Calculated properties

| Formula | Symmetry | System | lab value | Functional | Result |
|---|---|---|---|---|---|
| ZnCdSi2P4 | I-4, #82 | - | - | r²SCAN | lattice thermal conductivity in its best direction at 300 K by the Boltzmann equation in r2SCAN 15.75 W/(m K) |
| ZnMg2N2 | I4/mmm, #139 | - | - | r²SCAN | lattice thermal conductivity in its best direction at 300 K by the Boltzmann equation in r2SCAN 21.00 W/(m K) |
| chalcopyrite BeGeP2 | - | - | - | r²SCAN | lattice thermal conductivity in its best direction at 300 K by the Boltzmann equation in r2SCAN 69.90 W/(m K); rise in the lattice thermal conductivity in r2SCAN at 300 K with one isotope of each element 19.4 % |
| InGeTe3 | R-3, #148 | temperature: 300, grain: 20 | thermal conductivity 1.083 W/(m K) (polycrystal, 300 K, less the electrons' part, total conductivity less the Wiedemann-Franz electronic part) | r2SCAN+rVV10 | lattice thermal conductivity in its best direction at 300 K by the Boltzmann equation in r2SCAN 2.26 W/(m K); mean lattice thermal conductivity with one isotope of each element at 300 K by the Boltzmann equation in r2SCAN 1.76 W/(m K); share of the heat-carrying phonons' scattering that is by four-phonon collisions at 300 K by the Boltzmann equation in r2SCAN 6.6 %; free path beyond which half of the heat is carried at 300 K by the Boltzmann equation in r2SCAN 36.2 nm; lattice thermal conductivity along a at 300 K by the Boltzmann equation in r2SCAN 2.26 W/(m K); lattice thermal conductivity along b at 300 K by the Boltzmann equation in r2SCAN 2.26 W/(m K) |
| InSiSe3 | R-3, #148 | temperature: 300 | - | r2SCAN+rVV10 | lattice thermal conductivity in its best direction at 300 K by the Boltzmann equation in r2SCAN 4.26 W/(m K); mean lattice thermal conductivity with one isotope of each element at 300 K by the Boltzmann equation in r2SCAN 3.33 W/(m K); share of the heat-carrying phonons' scattering that is by four-phonon collisions at 300 K by the Boltzmann equation in r2SCAN 5.0 %; free path beyond which half of the heat is carried at 300 K by the Boltzmann equation in r2SCAN 51.3 nm; lattice thermal conductivity along a at 300 K by the Boltzmann equation in r2SCAN 4.26 W/(m K); lattice thermal conductivity along b at 300 K by the Boltzmann equation in r2SCAN 4.26 W/(m K) |
| Mg3CdS4 | Pmn21 | temperature: 300 | - | r²SCAN | lattice thermal conductivity in its best direction at 300 K by the Boltzmann equation in r2SCAN 9.47 W/(m K); mean lattice thermal conductivity with one isotope of each element at 300 K by the Boltzmann equation in r2SCAN 9.15 W/(m K); share of the heat-carrying phonons' scattering that is by four-phonon collisions at 300 K by the Boltzmann equation in r2SCAN 9.6 %; free path beyond which half of the heat is carried at 300 K by the Boltzmann equation in r2SCAN 127.3 nm; lattice thermal conductivity along a at 300 K by the Boltzmann equation in r2SCAN 9.28 W/(m K); lattice thermal conductivity along b at 300 K by the Boltzmann equation in r2SCAN 7.93 W/(m K) |
| HfGeTe3 | Pnma, #62 | - | - | r2SCAN+rVV10 | lattice thermal conductivity in its best direction at 300 K by the Boltzmann equation in r2SCAN 3.58 W/(m K) |
| monoclinic Cu2GeS3 | Cc | temperature: 300 | thermal conductivity 1.2 W/(m K) (polycrystal, 298 K) | r²SCAN | lattice thermal conductivity in its best direction at 300 K by the Boltzmann equation in r2SCAN 6.31 W/(m K); mean lattice thermal conductivity with one isotope of each element at 300 K by the Boltzmann equation in r2SCAN 6.05 W/(m K); share of the heat-carrying phonons' scattering that is by four-phonon collisions at 300 K by the Boltzmann equation in r2SCAN 12.9 %; free path beyond which half of the heat is carried at 300 K by the Boltzmann equation in r2SCAN 135.5 nm; lattice thermal conductivity along a at 300 K by the Boltzmann equation in r2SCAN 6.14 W/(m K); lattice thermal conductivity along b at 300 K by the Boltzmann equation in r2SCAN 5.96 W/(m K) |
| 1T-SnSe2 | - | - | - | r2SCAN+rVV10 | lattice thermal conductivity in its best direction at 300 K by the Boltzmann equation in r2SCAN 9.68 W/(m K) |
| Ga2Ca3P4 | C2/c, #15 | - | - | r2SCAN+rVV10 | lattice thermal conductivity in its best direction at 300 K by the Boltzmann equation in r2SCAN 2.82 W/(m K) |
| MgZn2Se3 | Cc | - | - | r²SCAN | lattice thermal conductivity in its best direction at 300 K by the Boltzmann equation in r2SCAN 12.22 W/(m K) |
| Ca6HfO8 | Fm-3m | - | - | r²SCAN | lattice thermal conductivity in its best direction at 300 K by the Boltzmann equation in r2SCAN 7.56 W/(m K) |